1. AgScHfSe4 (Imma), (001) surface: r2SCAN specific surface energy 0.56 J/m²
2. triclinic potassium yttrium zirconium selenide K6YZr4Se10 (P-1, no. 2): r²SCAN+rVV10 theoretical density 4.26 g cm⁻³, energy relative to competing phases 126 meV/atom, cohesive energy (E_coh) 4.41 eV atom⁻¹
3. monoclinic potassium magnesium oxide K4MgO3 (Cc, no. 9): r²SCAN+rVV10 theoretical density 2.27 g cm⁻³, energy relative to competing phases 151 meV/atom, cohesive energy (E_coh) 3.29 eV atom⁻¹
4. hexagonal neodymium cobalt silicide NdCo3Si2 (P6/mmm, no. 191), (20-21)-oriented surface, nonmagnetic calculation: r2SCAN work function 3.91 eV
5. rhombohedral BiSiTe3 (R-3, no. 148): r²SCAN+rVV10 magnetic moment per atom 0.00 μB/atom
6. cubic RbBaZrNbO6 (F-43m, no. 216): DD-RSH-CAM with spin-orbit coupling calculated difference between the lowest direct and fundamental band gaps (E_dir − Eg) in DD-RSH-CAM 0.00 eV
7. rhombohedral bismuth molybdenum oxide Bi6MoO12 (R-3, no. 148): r2SCAN elongation of the Wulff shape 1.74, particle flatness (Wulff model) 1, dominant facet family's share of the equilibrium crystal shape (ECS) area 44 %, weighted surface energy of the Wulff shape 0.33 J/m², formation energy of a 5 nm nanoparticle -1.433 eV atom⁻¹, ECS sphericity 0.89
8. orthorhombic SbO(AsO4) (P212121, no. 19): r2SCAN V/N 14.2 Å³/atom; vs experimental value: volume 14.04 Å³/atom (diffraction)
9. GaIrO3 (R-3): r2SCAN theoretical density 9.87 g cm⁻³, energy relative to competing phases 244 meV/atom, cohesive energy (E_coh) 4.92 eV atom⁻¹
10. cubic thorium ruthenium telluride ThRuTe (F-43m, no. 216): r2SCAN V/N 24.9 Å³/atom
11. Sc4Cr5MoO24 (P1): r²SCAN+rVV10 V/N 13.4 Å³/atom
12. orthorhombic cesium europium fluoride CsEuF4 (Pnma, no. 62): HSE06 calculated smallest direct band-gap energy Eg,dir 4.69 eV